DFT results

La4N2O3 in C2/m was studied in PBEsol, where its static permittivity equals 30.1. Mg4Zn3O7 in I4/mmm was studied in PBEsol (remark: doubtful: two programs disagree under PBEsol), where its hole mass (harmonic mean over directions) equals 1.181 m_e. Hf2Zr3In in P4/mmm was studied in r2SCAN, where its density equals 9.058 g/cm³, its mean distance to the nearest neighbour equals 3.163 Å, its lattice constant a equals 3.166 Å, its lattice constant c equals 13.64 Å and its mean distance from the In site to its 12 nearest neighbours equals 3.194 Å. Within optB88-vdW+U+SOC, Pr2AlNiO6 in R-3 is found to have a calculated band gap of 0.00 eV. Within PET-OMAD-S (machine-learned potential), SrCaRh4Sn4 in Cmmm ([001] axis strained uniaxially by +1.5%) is found to have an energy relative to the unstrained cell of 1.448 meV/atom and a uniaxial stress, positive in tension of 1.406 GPa. Within HISS, In2GaAsPSb in Cm is found to have a calculated band gap of 0.88 eV. Within LAK, Mg3Rh3Ge in R-3m is found to have an energy of formation of -0.57 eV per atom. BaLaAuS2Se in Cmcm was studied in HSE06, where its energy of formation equals -1.79 eV per atom. InAl4P3As2 in I-4m2 was studied in GFN1-xTB (tight binding), where its lowest optical phonon at the zone centre (negative if imaginary) equals 17.32 cm⁻¹. Ca2LaRuO6 in P-1 was studied in PBEsol (remark: not the ground state), where its volume equals 13.6 Å³ per atom. CaGa2SiP2N2 in Fmm2 was studied in PBEsol, where its shear modulus (Hill average) equals 52.03 GPa, its Young's modulus (Hill average) equals 133.3 GPa, its highest zone-centre vibration of the computed cell equals 775.2 cm⁻¹, its Poisson's ratio (Hill average) equals 0.282, its longitudinal speed of sound in a polycrystal equals 6.635 km/s and its transverse speed of sound in a polycrystal equals 3.659 km/s. Hf2AgCu in P4mm was studied in LAK, where its density of states within about 0.2 eV of the Fermi level equals 0.530 states/eV per atom and its mean Fermi velocity equals 4.351 10⁵ m/s. Within PBEsol, ordered In0.4Ga0.6N in I-4m2 is found to have a bulk modulus of 164 GPa. I8BrCl3 in P1 was studied in PBEsol+D3(BJ) (remark: doubtful: it includes the strain energy of another functional's geometry), where its energy of formation equals -0.54 eV per atom. ordered W0.25Mo0.75S2 in P-6m2 was studied in HSE06+D3(BJ), where its lowest optical phonon at the zone centre (negative if imaginary) equals 26.36 cm⁻¹. AlB2-type zirconium diboride in P6/mmm ([1-100] axis strained uniaxially by -2.4%) was studied in LAK, where its volume equals 10.3 Å³ per atom. Experiment gives unstrained ZrB2 (P6/mmm) a volume of 10.18 Å³/atom (diffraction). Within HSE12, Mo2WTiSi4 in Pmm2 is found to have a calculated band gap of 0.00 eV. Within HSE06, Pb3CdSnS5 in R3m (+1% uniaxial strain along [0001], other dimensions held) (remark: without LO-TO splitting) is found to have a top optical phonon of 245 cm⁻¹. Sn2CN4 in Aea2 ([001] axis strained uniaxially by +2.4%) was studied in r2SCAN, where its lowest optical phonon at the zone centre (negative if imaginary) equals 36.16 cm⁻¹, its mean electronic relative permittivity equals 4.066 and its long-wavelength refractive index (mean over directions) equals 2.016. Within r²SCAN+D3(BJ)-ATM, NaBi2TaO6 in R3 (-3% biaxial strain in the (10-10) plane) is found to have a calculated smallest direct gap of 3.496 eV. Within optB88-vdW, Sc2PbSnO6 in R3 (+3% (0001) biaxial strain) is found to have a calculated smallest direct gap of 2.072 eV. LaIr2 in Fd-3m was studied in HSE06, where its volume equals 18.8 Å³ per atom. Measurements on LaIr2 (Fd-3m) find a volume of 18.92 Å³/atom (diffraction). Within PBEsol, In7P2AsSb4 in R3m is found to have an energy of formation of -0.08 eV per atom. Ba2Cd in C2/m was studied in HSE06, where its calculated band gap equals 0.00 eV. Ta3Ru4Cu in Pmmm ([001] axis strained uniaxially by +1.5%) was studied in HISS+SOC, where its density of states within about 0.2 eV of the Fermi level equals 0.085 states/eV per atom, its energy relative to the unstrained cell equals 3.295 meV/atom and its uniaxial stress, positive in tension equals 4.803 GPa. Within PET-OMat-S (machine-learned potential), As2Te2Se in P21/m (remark: without LO-TO splitting) is found to have a top optical phonon of 224 cm⁻¹. Within r2SCAN, rock-salt gallium(III) nitride ([001] axis strained uniaxially by +2%) (remark: doubtful: two programs disagree under PBEsol) is found to have a mean lattice thermal conductivity at 300 K of 9.741 W/(m K), a lattice thermal conductivity along the c axis at 300 K of 9.182 W/(m K) and a mean lattice thermal conductivity at 300 K with a single isotope of each element of 9.788 W/(m K). As measured, unstrained GaN (P63mc) has a thermal conductivity of 230 W/(m K) (295 K) and a thermal conductivity of 200 W/(m K) (along c). LiMgTlF4 in I4mm was studied in optB88-vdW, where its energy of formation equals -2.97 eV per atom. V5Pd in Cmmm (under uniaxial strain of -2.25% in the [001] direction, other dimensions fixed) was studied in WC, where its density of states within about 0.2 eV of the Fermi level equals 0.872 states/eV per atom. Within HSE06, CsRb2PF6 in R3 (remark: without LO-TO splitting) is found to have a top optical phonon of 735 cm⁻¹. Within r2SCAN, trirutile magnesium tantalate ([110] axis strained uniaxially by -1.6%) is found to have a calculated band gap of 3.44 eV. Experiment gives MgTa2O6 (P42/mnm) an optical gap of 4.28 eV (at an unstated temperature, from the absorption edge in transmission, on a single crystal). Pb4Zn2Se5Te in P-3m1 was studied in MACE-MPA-0 (machine-learned potential), where its energy of formation equals -0.46 eV per atom.